## Mo (space group Im3̄m, cubic)
optB86b-vdW results
volume: 16 Å³ per atom
measured: volume = 15.59 Å³/atom (diffraction)

## cubic perovskite LaO₃Ti, -1.2% (001) biaxial strain
PET-MAD-S 1.6 (machine-learned potential) results
volume: 12 Å³ per atom
measured: unstrained LaO3Ti (Pm-3m): volume = 12.05 Å³/atom (diffraction)